Computed values

ferroelectric LiTaO3 (space group R3c, #161), under uniaxial strain of +1.5% in the [11-20] direction / DFT (r2SCAN) / electron effective mass 0.97 electron masses
Ga2AlN3 (space group P3m1, #156), under uniaxial strain of +1.5% in the [11-20] direction / CHGNet 0.3.0 (machine-learned potential) / volume 11 Å³ per atom
ordered HfS0.5Se1.5 (space group P-3m1, #164), biaxially strained by +2% in the (0001) plane / PBE+D3(BJ) / strain normal to the (0001) plane -0.834 %
VNbS4 (space group P-6m2, #187) / hybrid DFT (HSE06) / magnetic moment 0.3 μB per atom
ordered Hf1.5Zr1.5O (space group C2, #5) / SevenNet-l3i5 (machine-learned potential) / shear modulus (Hill average) 45.89 GPa / Young's modulus (Hill average) 123.8 GPa
rock salt CsCl (space group Fm-3m, #225), biaxially strained by +2% in the (001) plane / DFT-PBEsol / energy relative to the unstrained cell 3.161 meV/atom / mean in-plane stress, positive in tension 0.644 GPa
NaCl-type RbBr / PET-MAD-S 1.6 (machine-learned potential) / volume 42 Å³ per atom; vs lab value: volume = 40.65 Å³/atom (diffraction)
CrFeCo2N4 (space group Cm, #8) / MACE-MPA-0 (machine-learned potential) / bulk modulus 84 GPa
paraelectric LiNbO3 (space group R-3c, #167), under uniaxial strain of +3% in the [1-100] direction / DFT-PBEsol / mean transverse strain -0.715 %
CaZn3O4 (space group Amm2, #38) / DFT-PBE (remark: doubtful) / hole mass (harmonic mean over directions) 0.727 m_e
Pd2Pt3 (space group I4/mmm, #139) / EAM (force field) / elastic constant C44 80.78 GPa
B2 ScAl / DFT-PBEsol / elastic constant C44 96.80 GPa / Poisson's ratio (Hill average) 0.269
TaSi3CGe3 (space group Cm, #8) / PET-MAD-S 1.6 (machine-learned potential) / shear modulus (Hill average) 25.43 GPa / Young's modulus (Hill average) 70.01 GPa
ZrSe2, freestanding sheet / hybrid DFT (HSE06) / computed band gap 1.1 eV
ZrO2 (space group Pca21), -0.5% biaxial strain in the (001) plane / PET-OMAD-S (machine-learned potential) / energy relative to the unstrained cell 0.776 meV/atom / mean in-plane stress, positive in tension -2.240 GPa
Co3Au3Sn2 (space group P-6m2, #187), biaxially strained by +3% in the (0001) plane / DFT-PBEsol / lattice constant a 5.968 Å / lattice constant c 4.150 Å / density 13.04 g/cm³ / mean distance to the nearest neighbour 2.671 Å / shortest distance from Sn to its first shell of neighbours 2.616 Å / longest distance from Sn to its first shell of neighbours 2.987 Å
pyrite-type PdS2 (space group Pa-3) / DFT-PBEsol (remark: doubtful: it includes the strain energy of another functional's geometry) / energy relative to the Pbca structure 10.19 meV/atom
Ti3Cu2Al (space group Pmmn, #59), under uniaxial strain of +2.4% in the [010] direction / SevenNet-0 (machine-learned potential) / volume 15 Å³ per atom
Co7Cu3 (space group P3m1, #156) / DFT-PBE / density of states within about 0.2 eV of the Fermi level 0.791 states/eV per atom / spin polarisation near the Fermi level -59.14 % / largest spin moment on one atom 1.661 μB
rock-salt AgF (space group Fm-3m), +0.5% biaxial strain in the (110) plane / DFT-PBE / mean Fermi velocity 2.117 10⁵ m/s
Ba3ZrNb2O9 (space group P-3m1, #164) / MACE-MPA-0 (machine-learned potential) / volume 15 Å³ per atom
Y3Ti2AlO9 (space group P-3m1, #164) / MACE-MPA-0 (machine-learned potential) / volume 11 Å³ per atom
EuPtCl4 (space group Pbcn, #60) / PBE+U / volume 26 Å³ per atom
ZrRuPdSi2 (space group I-4m2) / DFT-PBE / volume 16 Å³ per atom